{"compound": "BaPbH₆", "space_group": "R3̄m, rhombohedral", "system": "at 4 gigapascals", "method": "PBE", "volume [A^3/atom]": 12.6}
{"compound": "ordered Si₁.₂₅Ge₁.₇₅N₄", "space_group": "P1, triclinic", "method": "PBE", "volume [A^3/atom]": 11.8}
{"compound": "CaCu5-type LaCo₅", "system": "(112̄0) in-plane biaxial strain of +2.4%", "method": "PET-OMat-S (machine-learned potential)", "volume [A^3/atom]": 14.7, "experiment": "unstrained LaCo5 (P6/mmm): volume = 14.96 Å³/atom (diffraction)"}
{"compound": "copper stannate", "space_group": "R3̄, rhombohedral", "method": "MACE-MPA-0 (machine-learned potential)", "volume [A^3/atom]": 11.7}